Simulation summary

crystal & symmetry & case & method & cell volume per atom [Å^3/atom] & expt. \\
\hline
Y$_2$ScAlO$_6$ & No. 123 & - & PBE & 11.5 & - \\
FePt$_3$ & No. 123 & +1.5% biaxial strain in the (001) plane & MEAM (force field) & 14.3 & unstrained FePt3 (Pm-3m): volume 14.42 Å³/atom (diffraction) \\
stishovite (SiO2) & P42/mnm & - & WC & 7.9 & volume 7.75 Å³/atom (diffraction) \\
Sr$_2$LaNbO$_6$ & No. 87 & - & MACE-MPA-0 (machine-learned potential) & 15.6 & - \\
Ag$_2$PdO$_2$ & No. 71 & at 4 GPa & PET-OMat-S (machine-learned potential) & 13.6 & Ag2PdO2 (Immm) at ambient pressure: volume 13.56 Å³/atom (diffraction) \\
B20 MnSi & No. 198 & +3% uniaxial strain along [110] & PBE & 11.8 & unstrained MnSi (P213): volume 11.84 Å³/atom (diffraction) \\
rock-salt HfC & - & - & LDA & 12.0 & - \\
Ag3Cu3Bi2 & Pmm2 & -1.5% biaxial strain in the (001) plane & PET-MAD-S 1.6 (machine-learned potential) & 18.4 & - \\
Sr$_2$TiNbO$_6$ & No. 123 & -1% biaxial strain in the (001) plane & PET-OMat-S (machine-learned potential) & 12.8 & - \\
InGa2Sb3 & P63mc & - & PET-OMat-S+D3(BJ) (machine-learned potential) & 30.9 & - \\
Sr$_2$ZrHfO$_6$ & No. 87 & - & PBEsol & 13.6 & - \\
La$_2$YAlO$_6$ & No. 123 & - & MACE-MPA-0 (machine-learned potential) & 13.6 & - \\
CuSiSb$_2$ & No. 123 & at 2 GPa & PBE & 20.3 & - \\
Hf$_2$GeSi$_3$ & No. 5 & - & LDA & 15.9 & - \\
cubic SrHfO$_3$ & - & at 8 GPa & PET-MAD-S 1.6 (machine-learned potential) & 13.3 & - \\
Cu$_3$Fe & No. 225 & - & AM05 & 11.4 & - \\
perovskite KTaO$_3$ & - & - & PBE & 13.1 & volume 12.69 Å³/atom (298 K, diffraction) \\
Al3PAsSb & P3m1 & - & r2SCAN & 24.1 & - \\
Li$_2$HfMoO$_6$ & No. 146 & - & PBEsol & 10.5 & - \\
SnSe$_2$ & No. 72 & +0.5% uniaxial strain along [100] & PBE+D3(BJ) & 31.6 & unstrained SnSe2 (P-3m1): volume 25.74 Å³/atom (diffraction) \\
Zr2SnGeO8 & Cmm2 & - & rigid-ion Morse (force field) & 11.7 & - \\
CoPd & Cmmm & +2% uniaxial strain along [001] & PBEsol & 12.7 & - \\
SrGaAl2Si & P-3m1 & +2% uniaxial strain along [1-100] & r2SCAN & 23.4 & - \\
wurtzite AlN & - & -1.5% uniaxial strain along [11-20] & PBEsol & 10.4 & unstrained AlN (P63mc): volume 10.43 Å³/atom (diffraction) \\